{"compound": "calcium tin oxide (CaSnO₃)", "space_group": "R-3", "system": "+1% [0001] uniaxial strain", "method": "DFT (PBEsol)", "lattice constant a [Å]": 5.500, "lattice constant c [Å]": 15.40, "density [g/cm³]": 5.105, "mean distance to the nearest neighbour [Å]": 2.109, "shortest distance from O to its first shell of neighbours [Å]": 2.065, "longest distance from O to its first shell of neighbours [Å]": 2.457, "experimental value": "unstrained CaSnO3 (R-3): a = 5.487, c = 15.287 Å (diffraction); unstrained CaSnO3 (perovskite type, Pnma): density = 5.572 g/cm³ (X-ray cell volume)"}
{"compound": "ordered Mg₀.₅Zn₀.₅O", "space_group": "P3m1", "system": "under an applied pressure of 2.5 GPa", "method": "DFT (PBE)", "volume [Å³ per atom]": 12}
{"compound": "RbBiRu₂O₆", "space_group": "P4/mmm", "method": "MACE-MPA-0 (machine-learned potential)", "remark": "without LO-TO splitting", "highest zone-center phonon frequency [cm⁻¹]": 700}
{"compound": "InGaAlSb₃", "space_group": "P3m1", "system": "+2.25% axial strain along [1-100] at fixed cross-section", "method": "PW91", "energy relative to the unstrained cell [meV/atom]": 3.934, "uniaxial stress, positive in tension [GPa]": 1.697}